Cm3CdO4 (space group R-3m) was studied in HISS, where its maximum spin magnetic moment on a single atom equals 6.588 μB.
SeO4 (space group C2/c) was studied in B3LYP (remark: not the ground state), where its maximum spin magnetic moment on a single atom equals 0.521 μB.
tetragonal UGeO4 (space group I41/amd) was studied in PBEsol+SOC, where its maximum spin magnetic moment on a single atom equals 1.618 μB and its magnitude of the largest atomic orbital magnetic moment equals 2.282 μB.
In the lab, MnGeO3 (R-3) shows an ordered moment of 4.6 μB (for Mn, at 4.2 K, by neutron diffraction, on a powder). ilmenite-type MnGeO3 (space group R-3) (-1% biaxial strain in the (0001) plane) was studied in r2SCAN, where its maximum spin magnetic moment on a single atom equals 4.499 μB, its ΔE vs. the undeformed cell equals 2.856 meV per atom and its average in-plane stress (tensile positive) equals -4.139 GPa.
tetragonal MnMg7O8 (space group P4/mmm) (+0.5% uniaxial strain along [110]) was studied in PBEsol, where its maximum spin magnetic moment on a single atom equals 4.371 μB, its ΔE vs. the undeformed cell equals 0.174 meV per atom and its applied uniaxial stress (σ > 0 for tension) equals 1.424 GPa.
In experiments on FeBr3 (R-3) at ambient pressure, the ordered moment is 4.9 μB (single crystal, for Fe, 4.8 K, single-crystal neutron diffraction). Within rVV10, FeBr3 (space group R-3) (at 2 GPa) is found to have a maximum spin magnetic moment on a single atom of 3.616 μB.
hexagonal NiMnGe (space group P63/mmc) (spins up-down-up-down) was studied in r2SCAN, where its maximum spin magnetic moment on a single atom equals 3.732 μB.
trigonal RhCoCuF6 (space group P312) (spins 120° spiral) was studied in PBEsol, where its maximum spin magnetic moment on a single atom equals 2.620 μB and its relative energy vs. the run started with all spins parallel equals -1.853 meV per Co atom.
BaTaCoO6 (space group P312) (spins parallel) was studied in HSE06, where its maximum spin magnetic moment on a single atom equals 1.806 μB.
Within rev-vdW-DF2+U+SOC, trigonal NiMnSe2O8 (space group P-3m1) (remark: not the ground state) is found to have a maximum spin magnetic moment on a single atom of 4.676 μB and a magnitude of the largest atomic orbital magnetic moment of 0.198 μB.
Ba2MnGa2O6 (space group R-3m) (at 5 GPa) was studied in PBEsol+SOC, where its maximum spin magnetic moment on a single atom equals 2.793 μB and its magnitude of the largest atomic orbital magnetic moment equals 0.018 μB.
Within HSE06, trigonal Fe2RuSr3Se9 (space group P-3m1) (remark: doubtful) is found to have a maximum spin magnetic moment on a single atom of 3.447 μB.
antiperovskite Co3FeN was studied in HSE12, where its maximum spin magnetic moment on a single atom equals 3.451 μB.
Within HSE06, monoclinic Ti2MnSe4 (space group C2/m) (spins up-up-down) is found to have a maximum spin magnetic moment on a single atom of 4.277 μB.
tetragonal Ga2Rh4CrCd (space group P4/mmm) was studied in r2SCAN+rVV10, where its maximum spin magnetic moment on a single atom equals 2.842 μB.
cubic ZnAgCr4O8 (space group F-43m) was studied in r2SCAN (remark: doubtful: two programs disagree under PBEsol), where its maximum spin magnetic moment on a single atom equals 2.465 μB.
Ca3CoO (space group Pm-3m) (spins up-up-down) was studied in LDA, where its maximum spin magnetic moment on a single atom equals 1.143 μB and its relative energy vs. the run started with all spins parallel equals 21.63 meV per Co atom.
MnMoO4 (space group C2/c) was studied in HISS (remark: not the ground state), where its maximum spin magnetic moment on a single atom equals 4.357 μB.
Within HSE06, CsKMnCl4Br2 (space group I-4m2) is found to have a maximum spin magnetic moment on a single atom of 3.402 μB.
Cr6CSe2 (space group C2/m) (on the lattice of Ti6CSe2) was studied in HSE06 (remark: doubtful), where its maximum spin magnetic moment on a single atom equals 3.522 μB.
ReTe2Cl12 (space group P-1) (-1.2% uniaxial strain along [001]) was studied in HSE06, where its maximum spin magnetic moment on a single atom equals 2.547 μB.
Within PBEsol, tetragonal Sn3ZnPt4Ce2 (space group P-4m2) (-1.5% biaxial strain in the (110) plane) is found to have a maximum spin magnetic moment on a single atom of 0.693 μB, a ΔE vs. the undeformed cell of 1.363 meV per atom, an average in-plane stress (tensile positive) of -0.549 GPa, a density of electronic states g(E) within roughly 0.2 eV on either side of the Fermi level of 2.167 states/eV per atom and a spin polarization around the Fermi energy of 67.62 %.
trigonal NiSn2F6 (space group P-3) (spins alternating (0001) planes) was studied in HSE06, where its maximum spin magnetic moment on a single atom equals 1.794 μB.
TaVPt2Se8 (space group P-1) was studied in HISS, where its maximum spin magnetic moment on a single atom equals 1.927 μB.
trigonal Fe2SrBa3O9 (space group P-3m1) was studied in r2SCAN, where its maximum spin magnetic moment on a single atom equals 2.396 μB.
TaMnIr2 (space group P4/mmm) (spins parallel) was studied in OFR2, where its maximum spin magnetic moment on a single atom equals 2.225 μB.
Zr2VS4Se2 (space group P3m1) was studied in r2SCAN+D3(BJ), where its maximum spin magnetic moment on a single atom equals 1.213 μB.
Within HSE06, monoclinic CuLi2NiO4 (space group P2/m) is found to have a maximum spin magnetic moment on a single atom of 0.979 μB.
Within CAM-B3LYP, Rb2NaHoF6 (space group I4/m) is found to have a maximum spin magnetic moment on a single atom of 3.927 μB.
As measured, unstrained CuV2O6 (triclinic, P-1) has an ordered moment of 0.72 μB (for Cu, 0 K, powder neutron diffraction with NMR extrapolation). CuV2O6 (space group P-1) (-2.4% biaxial strain in the (001) plane) was studied in r2SCAN, where its maximum spin magnetic moment on a single atom equals 0.662 μB, its ΔE vs. the undeformed cell equals 3.445 meV per atom and its average in-plane stress (tensile positive) equals -2.025 GPa.
tetragonal MnMgRb2F6 (space group P4/mmm) (+1.5% biaxial strain in the (001) plane) was studied in DSH (remark: not the ground state), where its maximum spin magnetic moment on a single atom equals 4.725 μB.
triclinic C10H12Br2CuN4O2 (space group P-1) (at 4 GPa) was studied in r2SCAN+D3(BJ), where its maximum spin magnetic moment on a single atom equals 0.551 μB.